Within SCAN+rVV10, MgHfN2 (magnesium hafnium nitride) [P3m1] is found to have an average volume per atom of 12.2 Å3/atom.
Within vdW-DF2, HgMg2BN3 [I4/mmm] is found to have an average volume per atom of 13.1 Å3/atom.
Within DFT-PBEsol, TaAsP [P2/c] (uniaxial strain ∥ [010]: -1.6%) (remark: doubtful: the k-mesh, or the interpolation on it, may be too coarse) is found to have a strain energy of 2.623 meV atom⁻¹ and an axial stress under uniaxial loading (tensile positive) of -3.497 GPa.
Within DFT-r2SCAN, intermetallic AuAg4CuSn4 [Pm] (under biaxial strain of +1% in the (100) plane) is found to have an electronic density of states near the Fermi level (within about 0.2 eV) of 0.295 states/eV per atom.
Within DFT-PBEsol, ZrCd3 [Pm-3m] is found to have an average volume per atom of 20.5 Å3/atom. Experiment gives ZrCd3 (P4/mmm) a volume of 20.99 Å³/atom (diffraction).
Within DFT (LDA), Cd2PbSSe2 [Cm] (remark: without LO-TO splitting) is found to have a highest phonon wavenumber at q = 0 (without LO–TO splitting) of 282 cm⁻¹.
ZrSeTe [P2_1/m] was studied in r2SCAN+D3(BJ), where its electronic density of states near the Fermi level (within about 0.2 eV) equals 0.085 states/eV per atom.
Within PET-MAD-S 1.6 (machine-learned potential), intermetallic CdLi5 [P-62m] (remark: without LO-TO splitting) is found to have a highest phonon wavenumber at q = 0 (without LO–TO splitting) of 354 cm⁻¹.
Within DFT-PBEsol, LaFeSi (lanthanum iron silicide) [P4/nmm] (under biaxial strain of -1.5% in the (100) plane) is found to have an average volume per atom of 18.8 Å3/atom.
Within optB88-vdW+SOC, CrGe2 [P6222] (remark: doubtful: the gap is so narrow that the bands may be inverted) is found to have a harmonic average of the effective mass of holes over crystal directions of 1.192 m_0.
Within DFT-PBEsol, BiSbSe3 [C2/m] is found to have an average volume per atom of 26.9 Å3/atom.
Na2AgAuTe2 [Amm2] was studied in DFT-PBEsol, where its calculated E_gap equals 0.00 eV.
Within HSEsol, Al2CaSiO6 [Cc] is found to have a calculated smallest valence-to-conduction band gap at the same k-point of 6.611 eV.
Within GLLB-SC, Cd5Hg3S7Se [P3m1] (in the Hg3Zn5S7Se lattice) is found to have an electron effective mass of 0.12 m_0.
SiO2 [Ia-3d] (under biaxial strain of +1.5% in the (111) plane) was studied in DFT-r2SCAN, where its lowest optical phonon frequency at Γ (imaginary shown as negative) equals 31.27 cm⁻¹.
Y2Sc2O [P4/mmm] (at 2 GPa) was studied in DFT-PBEsol, where its average volume per atom equals 20.3 Å3/atom.
Within BEEF-vdW, Re2Nb2S5Te3 [P3m1] (under biaxial strain of +2% in the (0001) plane) is found to have an electronic density of states near the Fermi level (within about 0.4 eV) of 0.795 states/eV per atom, a strain energy of 5.693 meV atom⁻¹ and an average in-plane stress (tensile positive) of 2.000 GPa.
intermetallic BaAg2Ga [R-3m] was studied in DFT-PBEsol, where its E_f equals -0.26 eV/atom.
Within DFT-PBEsol, HfPtSi (hafnium platinum silicide) [P-62m] (in the TiPtSi lattice) is found to have a stiffness matrix element C44 of 156.9 GPa, a νH of 0.309, a longitudinal acoustic velocity (polycrystalline average) of 5.512 km s⁻¹, a transverse acoustic velocity vT in polycrystalline form of 2.897 km s⁻¹ and a Debye temperature ΘD from the average sound velocity of 394.6 K.
YRuO3 [Pnma] was studied in DFT-r2SCAN, where its E_f equals -2.49 eV/atom.
PbGe2Si5 [Pmm2] (at 2 GPa) was studied in B1WC, where its E_onset (α = 10 μm⁻¹) equals 2.342 eV, its reflectance at 589 nm equals 38.83 %, its optical constant n at 589 nm equals 4.291, its optical constant n at 193 nm equals 1.222 and its extinction coefficient k at 193 nm equals 3.026.
An isolated sheet of GeSeTe (ε_biax = +0.5% in plane) was studied in SOGGA, where its calculated E_gap equals 0.00 eV.
ZrTaNi2Si4 [P4mm] was studied in PET-OMat-S (machine-learned potential), where its E_f equals -0.59 eV/atom.
LiSr2AgP2 (lithium strontium silver phosphide) [P-6m2] was studied in SOGGA11, where its average volume per atom equals 24.0 Å3/atom.